First-principles data

Compound, Space group, Functional, Remark, Volume [Å³/atom], measured
hexagonal Gd2O3, P-3m1, GGA-PBEsol, -, 14, "Gd2O3 (Ia-3): volume = 15.80 Å³/atom (293 K, diffraction)"
Sn3CoFe2, Cmmm, r²SCAN, doubtful, 18, -
CoFe3Mn, Cm, GGA-PBEsol, -, 11, -
Pb6AgZnLa10, P-31m, r²SCAN, -, 33, -
SrMg2Pt, R3m, GGA-PBEsol, -, 26, -
ZnMgGeO4, Cm, rigid-ion Morse (force field), -, 12, -
Ga3BN3P, P3m1, GGA-PBEsol, -, 12, -
TaHfGe, P4/nmm, r2SCAN+SOC, -, 18, -